## orthorhombic W$_{2}$S$_{3}$Se (Pmn2$_{1}$)
DFT (LDA) results
calculated energy gap: 0.8 eV

## ScNbC2 (R-3m), -0.5% biaxial strain in the (0001) plane
DFT-PBE results
perpendicular strain ε$_{⊥}$ along the (0001) normal: 0.292 %

## tetragonal Sn$_{2}$Ru (I4/mcm)
DFT-PBEsol results
atomic volume: 19 Å3/atom
lab value: volume 19.37 Å³/atom (diffraction)

## orthorhombic GeSi$_{9}$ (Imm2), +4.5% shear, axes [100] and [001]
GFN1-xTB (tight binding) results
calculated energy gap: 0.3 eV